Crystal, Space group, Case, Theory, Remark, Result, measured
geikielite (magnesium metatitanate), -, "point defect Ga_{Ti}, 1 in 8", r²SCAN, -, unit-cell parameter a 5.051 Å; c-axis lattice parameter 13.90 Å; mean dopant–neighbour distance over the 6 closest atoms 2.002 Å; lattice volume change on a per-atom basis 0.038 %, -
Ca2NI, #194, "point defect La_{Ca}, 1 in 16", r²SCAN, -, unit-cell parameter a 3.813 Å; c-axis lattice parameter 14.57 Å; mean dopant–neighbour distance over the 3 closest atoms 2.472 Å; lattice volume change on a per-atom basis 0.832 %, -
Ti2Rh, I4/mmm, "Fe substituting for Ti, 1 in 18", r²SCAN, -, unit-cell parameter a 3.040 Å; c-axis lattice parameter 9.795 Å; mean dopant–neighbour distance over the 14 closest atoms 2.880 Å; lattice volume change on a per-atom basis -0.793 %, -
Ga2SiSe, I-42d, "As substituting for Se, 1 in 16", r²SCAN, -, unit-cell parameter a 5.668 Å; c-axis lattice parameter 11.50 Å; mean dopant–neighbour distance over the 4 closest atoms 2.457 Å; lattice volume change on a per-atom basis -0.259 %, -
wurtz-stannite Ag2CdSiS4, -, "substitutional vanadium on the Ag site, 1 in 8", r²SCAN, -, unit-cell parameter a 7.601 Å; unit-cell parameter b 7.135 Å; c-axis lattice parameter 6.524 Å; mean dopant–neighbour distance over the 4 closest atoms 2.491 Å; lattice volume change on a per-atom basis -0.592 %, -
ζ′-Au5Sn, -, -, r²SCAN, "doubtful: the k-mesh, or the interpolation on it, may be too coarse", unit-cell parameter a 5.104 Å; c-axis lattice parameter 14.66 Å, "a = 5.092, c = 14.333 Å (diffraction)"
WC-type hafnium monosulfide, -, "point defect Se_{S}, 1 in 18", r²SCAN, -, unit-cell parameter a 3.400 Å; c-axis lattice parameter 3.445 Å; mean dopant–neighbour distance over the 6 closest atoms 2.655 Å; lattice volume change on a per-atom basis 0.727 %, -
ordered In0.5Ga0.5As0.25Sb0.75, #6, "point defect Zn_{In} (site 2 of 2), 1 in 8", r²SCAN, -, unit-cell parameter a 7.245 Å; unit-cell parameter b 4.314 Å; c-axis lattice parameter 7.604 Å; mean dopant–neighbour distance over the 4 closest atoms 2.592 Å; lattice volume change on a per-atom basis -1.853 %, -